DFT results

Formula; Space group; Case; Theory; Remark; Result; lab value
monoclinic ZnCdIn2Ga2Se4Te4; C2; -; HSE06 hybrid DFT; -; "average distance between Cd and its 4 nearest neighbours 2.741 Å; average distance between Zn and its 4 nearest neighbours 2.601 Å"; -
tetragonal gallium tantalum oxide (GaTaO4); I41md; Ta_Ga[0] center, 48-atom cell; LAK; -; "calculated widest DOS gap near the Fermi level EF 2.584 eV; calculated energy of the lowest unoccupied state relative to the highest occupied state 0.629 eV"; undoped GaTaO4 (P2/c): band gap 4.61 eV (powder, diffuse reflectance)
trigonal Ag5In3 intermetallic; P3m1; Pt_Ag center (site 3 of 5), 1 in 20; HSE06 hybrid DFT; -; DOS within ~0.4 eV of EF 0.298 states/eV per atom; -
(0001)-oriented cubic V surface; Im-3m; 10.6 Å film; TM; -; calculated bandgap energy 0.00 eV; bulk V (Im-3m): band gap 0 eV (a metal, no gap)
hexagonal scandium titanium boride (Sc2TiB6); P6/mmm; (10-10) facet, 18.5 Å film; HSE06 hybrid DFT; -; DOS within ~0.2 eV of EF 0.249 states/eV per atom; -
orthorhombic molybdenum nickel silicide (MoNi2Si3); Pmc21; -; DFT (PBEsol); -; ΔEf -0.56 eV per atom; -
monoclinic rhodium zinc boride (Rh2ZnB); P21/m; V_Zn[0] center, 32-atom cell, from the pure elements; MACE-MPA-0 (machine-learned potential); -; energy of formation 2.00 eV; -
Al2SnSi3O11; P1; -; r2SCAN+D3(BJ); -; average electron effective mass 0.71 m0; -
(100)-oriented tetragonal ordered W0.5Mo0.5 surface; P4/nmm; 8.9 Å film; r2SCAN meta-GGA; doubtful; DOS within ~0.2 eV of EF 0.786 states/eV per atom; -
monoclinic RuCoNi intermetallic; C2/m; (100) facet, 15.7 Å film; DFT (PBEsol); -; "DOS within ~0.2 eV of EF 1.392 states/eV per atom; spin polarization ratio near the Fermi energy -5.40 %; maximum local spin moment 1.179 μ_B"; -
monoclinic silver zinc gallium selenide (AgZnGaSe3); Cm; Zn_Ga[0] center, 36-atom cell; HSE06 hybrid DFT; -; "calculated widest DOS gap near the Fermi level EF 1.126 eV; calculated energy of the lowest unoccupied state relative to the highest occupied state 0.000 eV"; -
triclinic cesium tin lead selenide (Cs2SnPbSe6); P1; -; DFT-LDA; doubtful: it includes the strain energy of another functional's geometry; energy of mixing ΔE_mix (reference states: CsSnSe3 and CsPbSe3, both in space group P-1) 12.45 meV per atom; -
hexagonal iron silicide (Fe2Si); P-62m; (10-10) facet, 22.2 Å film; DFT (PBEsol); -; "DOS within ~0.2 eV of EF 0.795 states/eV per atom; spin polarization ratio near the Fermi energy -48.69 %; maximum local spin moment 2.393 μ_B"; -
Sr3In2Sn2; Immm; -; HSE06 hybrid DFT; doubtful: it includes the strain energy of another functional's geometry; ΔEf -0.61 eV per atom; -
rhombohedral InFeB2O6; R-3; Pb_In center, 1 in 4; vdW-DF; "not the ground state; doubtful: it includes the strain energy of another functional's geometry"; energy of substitution 1.80 eV; -
(010)-oriented orthorhombic Sn2GeSiO8 surface; Imm2; 9.7 Å film; HSEsol; -; electron affinity (EA) 5.63 eV; -